Computed values

compound & space group & system & theory & remark & result & expt. \\
\hline
rhombohedral Al10WNb & R-3 & -2% [0001] uniaxial strain & r2SCAN & - & lattice parameter a 4.970 angstrom; c 25.82 angstrom; ρ_calc 4.929 g/cm³; average nearest-neighbour interatomic distance 2.686 angstrom; smallest first-neighbour distance of aluminum 2.681 angstrom; first-shell Al bond distance (max.) 2.947 angstrom & - \\
orthorhombic PdCo2 & Immm & -1.5% (001) biaxial strain & PBEsol & - & calculated band gap 0.00 eV & - \\
trigonal ordered HgSe0.5Te0.5 & P3m1 & at a pressure of 8 GPa & PBEsol & - & lattice parameter a 4.278 angstrom; c 7.067 angstrom; ρ_calc 9.012 g/cm³; average nearest-neighbour interatomic distance 2.592 angstrom; mean Hg-site bond distance (CN = 4) 2.633 angstrom & - \\
α-Sn & Fd-3m & - & SevenNet-0 (machine-learned potential) & - & volume 36.6 Å³ per atom & volume = 34.19 Å³/atom (diffraction) \\
orthorhombic barium titanate & Amm2 & +1% (001) biaxial strain & rigid-ion Morse (force field) & doubtful & volume 13.0 Å³ per atom & unstrained BaTiO3 (Amm2): volume = 12.87 Å³/atom (diffraction) \\
monoclinic ordered Ge0.25Si0.75O2 & C2 & -2.4% [010] uniaxial strain & AM05 & - & volume 13.4 Å³ per atom & - \\
trigonal ordered Mg0.5Zn0.5S & P3m1 & - & PBE & - & calculated minimum direct band gap 2.384 eV & - \\
trigonal ordered Cd0.25Mg0.75O & P3m1 & sheared by +3.6% between the [0001] and [11-20] axes & PBE & - & effective mass of electrons 0.32 m_e & - \\